| formula | space group | case | experiment | functional | remark | average volume per atom [A^3/atom] |
|---|---|---|---|---|---|---|
| RhGe | Pnma | - | volume 15.01 Å³/atom (diffraction) | PET-MAD-S 1.6 (machine-learned potential) | - | 15.3 |
| WC-type TaC | - | - | TaC (Fm-3m): volume 11.04 Å³/atom (diffraction) | rSCAN | - | 11.5 |
| WCr₂ | Fd3̄m | - | - | optPBE-vdW | - | 13.2 |
| ordered Sn₀.₅Si₀.₅O₂ | Cmmm | - | - | rigid-ion Morse (force field) | - | 10.1 |
| MgHf₂ | R3̄m | - | - | r2SCAN | - | 22.5 |
| Sr₃Pb₃N₂Bi₂ | P3̄m1 | 2 + 2 superlattice | - | PET-OMAD-S (machine-learned potential) | - | 27.0 |
| Ag₂SnAs₂ | P3̄m1 | - | - | SevenNet-0 (machine-learned potential) | - | 22.6 |
| CdHgMg₄S₂Te₃Se | Cm | 2 + 2 superlattice | - | PET-OMAD-S (machine-learned potential) | - | 28.8 |
| Y₄GePTe₂ | Cmmm | - | - | PBEsol | - | 25.7 |
| BaSrNi₂Zn₂Ge₄ | C222 | - | - | HSE06 | - | 19.5 |
| Mn₅Fe | Cmmm | - | - | PBEsol | doubtful | 10.6 |
| C15 NbCr2 | Fd-3m | - | volume 14.13 Å³/atom (diffraction) | PBEsol | - | 13.5 |
| Sc4Hf2TlIn | P4/mmm | 2 + 2 superlattice | - | PET-OMat-S (machine-learned potential) | - | 23.1 |
| Ti₄CO₂N | P4/mmm | 2 + 2 superlattice | - | r2SCAN | - | 9.8 |
| HfScGa₄ | Pmmm | 1 + 1 superlattice | - | SevenNet-0 (machine-learned potential) | - | 17.7 |
| Ba₂PtCuSb₂ | P6̄m2 | - | - | PBEsol | - | 28.6 |